Simulation summary

crystal & space group & case & functional & remark & result & lab value \\
\hline
Ti$_3$Pt & Pm-3n & - & EAM (force field) & - & atomic volume 17 Å³ per atom & volume 15.91 Å³/atom (diffraction) \\
InGa$_4$Al$_3$Sb$_8$ & R3m & - & r2SCAN meta-GGA & - & atomic volume 30 Å³ per atom & - \\
CoSi & C2/m & - & PET-OMAD-S (machine-learned potential) & - & bulk modulus K 192 GPa & CoSi (P213): bulk modulus 207 GPa \\
Ga$_3$AlP$_4$ & P-4m2 & - & DD-r2SCANH & - & theoretical VBM–CBM gap 2.3 eV & - \\
TlSe-type InGaTe$_2$ & - & pressurized to 2 GPa & r2SCAN meta-GGA & doubtful & lowest zone-center optical phonon frequency (negative if imaginary) -49.69 1/cm & - \\
GaB$_3$N$_4$ & Pm & - & DFT-LDA & doubtful: it includes the strain energy of another functional's geometry & E$_f$ -1.2 eV per atom & - \\
AgIn$_5$S$_4$Se$_4$ & P-42m & - & r2SCAN+D3(BJ)-ATM & - & conduction-band effective mass 0.16 mₑ & - \\
Ca$_2$AlBiO$_6$ & I4/m & - & AK13 & - & mean high-frequency relative permittivity 4.076; isotropically averaged refractive index n(λ → ∞) 2.019 & - \\
InAl$_5$P$_6$ & R3 & using the InGa$_5$P$_6$ cell parameters & HSE06 hybrid DFT & - & theoretical direct band gap 2.961 eV & - \\
RaO$_2$ & C2/m & - & r2SCAN meta-GGA & - & frequency of the highest optical mode at Γ in the computed cell 890.2 1/cm & - \\
Mo$_2$S$_2$SeTe & Cm & (100) plane strained biaxially by -1% & r2SCAN+D3(BJ) & - & E$_{strain}$ 2.923 meV/atom; half-trace of the in-plane stress tensor (compression negative) -2.355 GPa & - \\
CsHgInF$_6$ & P312 & - & PET-MAD-S 1.6 (machine-learned potential) & - & bulk modulus K 27 GPa & - \\
Ti$_3$Zn$_2$Al & P4/mmm & - & HSE06 hybrid DFT & - & average DOS within approximately ±0.2 eV of the Fermi level 0.694 states/eV per atom; second-order elastic constant C$_{11}$ 129.2 GPa; second-order elastic constant C$_{12}$ 130.6 GPa; second-order elastic constant C$_{13}$ 95.29 GPa; second-order elastic constant C$_{33}$ 150.4 GPa; second-order elastic constant C$_{44}$ 100.5 GPa & - \\
Zr$_3$MoRu$_2$Si$_3$ & Amm2 & - & DFT (PBEsol) & - & average DOS within approximately ±0.2 eV of the Fermi level 0.351 states/eV per atom; shear modulus (VRH average) 110.9 GPa; Young's modulus E in the Hill approximation 281.0 GPa; ν$_H$ 0.267; polycrystalline P-wave velocity 6.744 km s⁻¹; transverse wave speed c$_T$ in a polycrystalline solid 3.803 km s⁻¹ & - \\
CH$_4$ & I-43m & pressurized to 1 GPa & PBEsol+D3(BJ) & without LO-TO splitting & highest phonon wavenumber at q = 0 (without LO–TO splitting) 3084 1/cm & - \\
CoPt$_2$Fe$_2$ & I4mm & - & PBEsol+DMFT & - & largest long-lived d-shell local moment in the paramagnetic state 2.596 μB; maximum instantaneous local moment of a d shell 2.826 μB & - \\
Hf2SnSSe5 & Cm & - & r2SCAN+rVV10 & - & theoretical direct band gap 0.721 eV & - \\
CdPbPAs & I2$_1$2$_1$2$_1$ & using the CdSnPAs cell parameters & SCAN+rVV10 & - & theoretical VBM–CBM gap 0.0 eV & - \\
Al$_2$B$_3$N$_5$ & I-4m2 & - & HSE06 hybrid DFT & - & theoretical VBM–CBM gap 3.8 eV & - \\
CrMo3Ru2 & R-3m & -2.4% biaxial strain in the (11-20) plane & r2SCAN meta-GGA & - & lowest zone-center optical phonon frequency (negative if imaginary) 72.31 1/cm & - \\
Re$_2$FeAl & Pmmm & - & optB88-vdW & - & net magnetization 0.2 μ_B/atom & - \\
Zr$_2$NbTiSi$_4$ & Pm & - & DFT-LDA & - & theoretical VBM–CBM gap 0.0 eV & - \\
MoMn2Al & Fm-3m & - & HSE06 hybrid DFT & doubtful & net magnetization 1.4 μ_B/atom & - \\
NbSi$_5$Mo$_2$Ru$_4$ & I4/mmm & - & PET-OMAD-S (machine-learned potential) & without LO-TO splitting & highest phonon wavenumber at q = 0 (without LO–TO splitting) 407 1/cm & - \\